At the r2SCAN+rVV10 level, Ba2ZnCl6 (#147) shows an average volume per atom of 24.7 Å^3/atom.
At the r2SCAN level, PtCuSi (#62) shows an average volume per atom of 14.4 Å^3/atom.
At the PBEsol level, NaHg (#139) shows an enthalpy of formation of -0.24 eV atom⁻¹. In experiments on NaHg (Cmcm), the formation enthalpy is -42.6 kJ/mol, or -0.221 eV/atom (298 K).
At the HSE06+D3 level, Bi2S2IBr (#11) shows a theoretical band-gap energy of 1.83 eV.
According to r2SCAN with spin-orbit coupling, K2CaGeCl6 (#225) has a r2SCAN spin splitting at the valence band maximum of 0.000 meV, a r2SCAN-calculated Rashba SOC parameter α of the VB edge of 0.00 eV Å, a spin splitting at the bottom of the conduction band with the r2SCAN meta-GGA of 0.000 meV, a Rashba parameter at the conduction band minimum (r2SCAN) of 0.00 eV Å and a valence-band-edge valley splitting calculated with r²SCAN of 0.000 meV.
According to r2SCAN, ReZn (#164) has a total magnetic moment per atom of 0.00 μ_B/atom.
According to PBEsol, LiMgGe (#59) has an average volume per atom of 17.2 Å^3/atom.
According to Boltzmann equation in r2SCAN, CaPb4Er4S11 (#12) (temperature: 300) has a mean κ_lat at T = 300 K obtained by solving the phonon Boltzmann equation with r2SCAN force constants of 1.14 W/m-K, a lowest principal lattice thermal conductivity at 300 K from the phonon Boltzmann equation with r2SCAN force constants of 0.73 W/m-K, a κ_L anisotropy (max/min) at 300 K from the r²SCAN phonon BTE of 2.58, a mean phonon Γ/ω at 300 K (r2SCAN BTE) of 3.0 % and a r2SCAN BTE coherent share of κ_lat at 300 K of 17 %.
According to r2SCAN, static, by perturbation theory, CsGaH4 (#44) has a powder-averaged static SHG coefficient of 0.72 pm/V and a largest static nonlinear optical coefficient d for parallel polarisations of 1.25 pm/V.
At the r2SCAN level, LiBO2 (Cmc21) shows a theoretical band-gap energy of 5.82 eV. Measurements on LiBO2 (P21/c) find an optical gap of 7.56 eV (vacuum-UV transmission cutoff).
According to PBEsol, LaIrC2 (#38) has a smallest principal value of the phonon-limited resistivity tensor at 300 K of 55.24 μΩ cm, a ρ_max/ρ_min over crystal directions of 1.35 and a resistivity of a square wire of width 8 nm at 300 K of 87.7 μΩ cm.
According to r2SCAN+rVV10, TlSe-type TlInTe2 has an enthalpy of formation of -0.48 eV atom⁻¹.